## CdO7Zn6 in Imm2, neutral O vacancy defect (Vac_O) (site 4 of 4), cell size N_atoms = 28
HSE06 hybrid DFT results
mean outward shift of the defect site's first shell of neighbours: -0.167 Å
largest shift of a host atom: 0.342 Å

## hcp Ni in P63/mmc
MACE-MPA-0 (machine-learned potential) results
volume: 10.9 Å³/atom
observed: Ni (Fm-3m): volume 10.94 Å³/atom (diffraction)

## Zr3FeAl3Si2 in P-62m, Hf substituting for Zr, 16.7% Hf
r2SCAN-L results
density of states within about 0.4 eV of the Fermi level: 0.619 states/eV per atom

## La3ScZn4 in P4/mmm
HSE03 results
computed band gap: 0.00 eV

## Ba2Bi2Mg(110) in Cmc2_1, film 9.6 angstroms in thickness
DFT-LDA results
remark: doubtful: it includes the strain energy of another functional's geometry
surface energy: 0.80 J/m2

## GeO8Sc4(100) in C2/m, film 5.0 angstroms in thickness
HSEsol results
ionization potential: 7.17 eV

## N2TeZr2 in P6_3/mmc, As substituting for Te (As_Te), on 1 of 6 sublattice sites
DFT (PBEsol) results
density of states within about 0.4 eV of the Fermi level: 0.132 states/eV per atom

## MgSe3Zn2 in I-4m2, neutral Cu at an interstitial site (Cu_i), cell size N_atoms = 30
HSE06 hybrid DFT results
computed widest gap near the Fermi level: 2.324 eV
computed gap between filled and empty levels: 0.000 eV